Compound  Symmetry  Case  experiment  Method  Remark  Result
I2La  #139  two-dimensional crystal, thickness of 2 layers  -  PBE+D3(BJ)  -  DOS near EF (about ±0.2 eV) 0.381 states/eV per atom
AsCd  -  (010)-cut slab, ~8 Å thick, outermost As replaced by Bi  -  PBE+D4  -  ionisation energy 4.02 eV
Al2NbRu  #119  Zr(Nb), 12.5% Zr doping  -  r2SCAN  -  DOS near EF (about ±0.4 eV) 0.421 states/eV per atom
ZnGeAs2  R3m  (11-20) surface, 4.0 Å film  -  PBEsol  -  ionisation energy 5.37 eV
AsNb6P5(010)  #44  15.0-Å-thick slab  -  PBEsol  -  average distance from each atom to its closest neighbor 2.484 Å; film thickness t from the outermost nuclear positions 13.31 Å; minimum interatomic distance 2.365 Å
AgMnO4P  #2  -  -  HSEsol  -  calculated widest gap in the density of states around EF 2.870 eV; calculated electronic gap between occupied and empty levels 2.870 eV; highest spin magnetic moment among all atomic sites 4.588 μB
NbSi4Ti  #22  -  -  PBEsol  -  lattice parameter a 4.790 Å; b lattice parameter 8.255 Å; lattice parameter c 8.577 Å
Ge3Pd3PtSiZr4  #6  -  -  PET-OMat-S (machine-learned potential)  -  Voigt–Reuss–Hill shear modulus 74.70 GPa; E_VRH 192.6 GPa; maximum zone-centre phonon frequency ω_max of the modelled cell 335.2 1/cm; Zr4PtPd3Si4–Zr4PtPd3Ge4 mixing energy (Pm endmembers as reference) 0.087 meV atom⁻¹
CaMnSi(100)  #129  9.7-Å-thick slab  -  PBEsol  -  DOS near EF (about ±0.2 eV) 0.733 states/eV per atom; spin polarisation in the vicinity of the Fermi level -10.81 %; highest spin magnetic moment among all atomic sites 2.229 μB
ZnSnO3  R3c  Ga substituting for Zn, 1 in 8  -  PBE  -  lattice parameter a 5.359 Å; lattice parameter c 14.31 Å; doped-site bond distance d_avg, averaged over the 3 nearest neighbours 1.966 Å; relative variation of the volume per atom 0.954 %
Cd2Mn3Te5  #160  -  -  PET-OMat-S (machine-learned potential)  not the ground state  bulk elastic modulus 35 GPa
Ga2SeTe  -  neutral V(Ga) (next to 1 Ga and 3 Te) in a sheet, calculated in a cell of 36 atoms  -  LDA  doubtful  WF 4.82 eV
ZrSiO  P4/nmm  -  -  r2SCAN  -  DOS near EF (about ±0.4 eV) 0.181 states/eV per atom
VN  F-43m  (110) surface, 4.6 Å film  -  PBE  -  surface energy γ 1.47 J/m²
K2SnTe3(001)  #64  13.3-Å-thick slab  -  PBE  -  surface energy γ 0.15 J/m²
AlAs2Ga6InSb6  #44  -  -  PET-MAD-S 1.6 (machine-learned potential)  -  formation energy -0.24 eV atom⁻¹
GaInSSe  #156  two-dimensional crystal, thickness of 4 layers  -  PBE+D3(BJ)  -  calculated minimum direct band gap 0.834 eV
Al2AsIn2P3  #1  neutral V(Al) (next to 4 P), (001) biaxial strain ε = +0.5% (indexed on the ordered crystal's axes), 32 atoms per cell, elemental reference states  -  PBEsol  -  formation energy 4.92 eV
AsGa4PSb2(010)  #8  8.3-Å-thick slab  -  PBEsol  -  ionisation energy 4.82 eV
HfSnS2Se2  Pm  sheet, 2 layers  -  optB88-vdW  -  energy of cleavage 0.33 J/m²
Ga2InO6Sc  #146  Zn(Ga) (site 2 of 2), 25% Zn doping  -  PBE+U  -  net spin magnetic moment per cell 0.997 μB; highest spin magnetic moment among all atomic sites 0.111 μB
Hf3S8Zr  #10  two-dimensional crystal, thickness of 2 layers  -  HSE06@PBE  -  electron affinity χ 4.84 eV
alpha-F3Ga  -  S(F), 4.17% S doping  undoped F3Ga (R-3c): band gap 9.8 eV  HSE06@PBE  doubtful  calculated widest gap in the density of states around EF 2.935 eV
VPtSi  F-43m  -  -  PBE  -  net magnetic moment μ 0.33 μB/atom
Al3IrNiPt  #99  neutral Ni(Al) (next to 5 Al, 4 Ni and 4 Pt), calculated in a cell of 24 atoms  -  PBEsol  -  average outward displacement of the defect's nearest neighbors 0.000 Å; maximum host-atom displacement 0.094 Å
GaAlTe2  P3m1  sheet, 2 layers  -  PET-MAD-S 1.6+D3(BJ) (machine-learned potential)  -  energy of cleavage 0.27 J/m²
Cu6P5Sr2(101)  #139  12.2-Å-thick slab  -  r²SCAN+D4+SOC  -  WF 4.00 eV
defect chalcopyrite CdIn2Se4  I-4  -  band gap 1.3 eV (β, indirect, absorption edge)  r2SCAN  -  calculated widest gap in the density of states around EF 1.447 eV; calculated electronic gap between occupied and empty levels 1.447 eV
Ca3O8P2  #166  neutral V(O) (2-fold site), relative to the pure elements, supercell of 52 atoms  -  PBEsol  -  formation energy 4.77 eV
MoO10SiV2  #81  -  -  PBE+D3(BJ)  -  directional harmonic mean hole mass ⟨1/mh*⟩⁻¹ 3.094 m₀; Voigt–Reuss–Hill shear modulus 33.64 GPa; E_VRH 76.87 GPa; second-order elastic constant C11 136.5 GPa; second-order elastic constant C12 -1.60 GPa
rutile VO2  P42/mnm  (100) surface, 9.1 Å film  -  PW91  doubtful: it includes the strain energy of another functional's geometry  surface energy γ 0.59 J/m²
CsCl-type CsI  Pm-3m  -  volume 47.62 Å³/atom (diffraction)  PBEsol+D3  -  volume per atom 45.3 Å³ per atom